DFT results

MgCu2SnTe4 in No. 111 by LDA => density of electronic states g(E) within roughly 0.2 eV on either side of the Fermi level 0.137 states/eV per atom
AlSH in P1 by optB88-vdW (remark: doubtful: the cell isn't fully relaxed) => volume 19 Å³ per atom
RbAgZnO2 in No. 107 by N12 => elastic tensor component C33 93.97 GPa, elastic tensor component C44 3.84 GPa, Poisson's ratio (Hill) 0.390, isotropic aggregate V_P 3.110 km s⁻¹, polycrystalline shear wave velocity 1.323 km s⁻¹, Debye temperature from elastic wave velocities 167.5 K
Zn4GaSi in Pmmm, on the lattice of Zn4GaAl by HSE06 => density of electronic states g(E) within roughly 0.2 eV on either side of the Fermi level 0.273 states/eV per atom
BeCd3S4 in No. 215, (001) plane strained biaxially by +1%, remaining dimensions unchanged by PBEsol => wavenumber of the lowest-lying optical phonon at the Brillouin zone centre (negative if imaginary) 57.15 cm⁻¹, direction-averaged optical dielectric constant 6.151, long-wavelength index of refraction (isotropic average) 2.480, optical anisotropy Δn (n_e − n_o) -0.006
IrRh in R-3m by r²SCAN => density of electronic states g(E) within roughly 0.2 eV on either side of the Fermi level 1.115 states/eV per atom, average Fermi velocity 6.257 10⁵ m/s, Voigt–Reuss–Hill shear modulus 201.5 GPa, Young's modulus E in the Hill approximation 502.7 GPa, elastic tensor component C11 632.3 GPa, elastic tensor component C12 205.7 GPa
1T-MoTe2 in P-3m1 by rVV10 => volume 27 Å³ per atom; vs experiment: MoTe2 (P63/mmc): volume = 24.96 Å³/atom (diffraction)
InAl3N4 in No. 38, +1.5% biaxial strain parallel to (001) by r²SCAN (remark: without LO-TO splitting) => ω_max(Γ) 743 cm⁻¹
Ta4Cu3AgAl4 in No. 10 by HSEsol => calculated E_g 0.0 eV
KBaSeBr in No. 123 by r²SCAN => calculated E_g 2.7 eV
Mn2CrSn in F-43m by LDA (VWN) => magnetic moment 2.2 μ_B/atom
Cu2CdTiS2Se2 in No. 42 by r²SCAN => formation enthalpy -0.8 eV per atom
TiCuZnAl in No. 216 by PBEsol => volume 14 Å³ per atom
LuScGe2O7 in C2 by PBEsol => wavenumber of the lowest-lying optical phonon at the Brillouin zone centre (negative if imaginary) 67.88 cm⁻¹, direction-averaged optical dielectric constant 3.782, long-wavelength index of refraction (isotropic average) 1.945
Mg2La4TlGaN2 in I4/mmm by PET-OMat-S (machine-learned potential) => Debye temperature from elastic wave velocities 285.9 K
Ba2SrCaS4 in No. 10 by HLE17 => calculated E_g 3.1 eV
rock-salt tantalum carbide in No. 225, under uniaxial strain of +1.5% in the [111] direction by r²SCAN => volume 11 Å³ per atom; vs experiment: unstrained TaC (Fm-3m): volume = 11.04 Å³/atom (diffraction)
Ag2AlBS4 in I-4 by optB88-vdW => wavenumber of the lowest-lying optical phonon at the Brillouin zone centre (negative if imaginary) 22.91 cm⁻¹
Ag2InGaSe2Te2 in No. 5, +2% biaxial strain parallel to (001) by HSE06 => maximum first-shell Se–neighbour separation r_max 2.795 Å, perpendicular strain ε_⊥ along the (001) normal -1.593 %
boron monoselenide in No. 166 by HSE06+D3 => calculated minimum direct energy gap 4.034 eV
Bi4O7 in P-1 by r²SCAN => static dielectric constant 35
RbMgP in P4/nmm by PBEsol => incompressibility 28 GPa
VZn2Ga in No. 12 by HSE06 => calculated E_g 0.0 eV
Ga2B2N2SbAs in No. 8 by r²SCAN => unit-cell parameter a 12.73 Å, cell length b 3.356 Å, lattice constant c 5.846 Å, calculated density 5.767 g/cm^3, average nearest-neighbor distance ⟨d_NN⟩ 1.830 Å, conventional unit cell angle β 117.2 degrees
Si2Se3 in R-3m by vdW-DF-cx => density of electronic states g(E) within roughly 0.2 eV on either side of the Fermi level 0.322 states/eV per atom
HfYB4 in No. 47 by r²SCAN+SOC => volume 11 Å³ per atom
Zn2HfO4 in No. 12 by vdW-DF3-opt2 => volume 13 Å³ per atom
YClBr2 in No. 12, +2.25% biaxial strain parallel to (001) by r²SCAN+D3(BJ) => elastic strain energy 4.029 meV atom⁻¹, average in-plane stress (tensile positive) 0.823 GPa
FeCoGa2 in C2/m by r²SCAN+rVV10 (remark: doubtful: it relaxed to a cell whose proportions differ from the given one's by over 8%) => calculated E_g 0.0 eV
KPN2 in No. 227 by MACE-MPA-0 (machine-learned potential) => wavenumber of the lowest-lying optical phonon at the Brillouin zone centre (negative if imaginary) -199.7 cm⁻¹
CaCdGe in No. 129 by HSEsol => density of electronic states g(E) within roughly 0.2 eV on either side of the Fermi level 0.144 states/eV per atom
Ge2Si5C in Pmm2 by GFN1-xTB (tight binding) => volume 20 Å³ per atom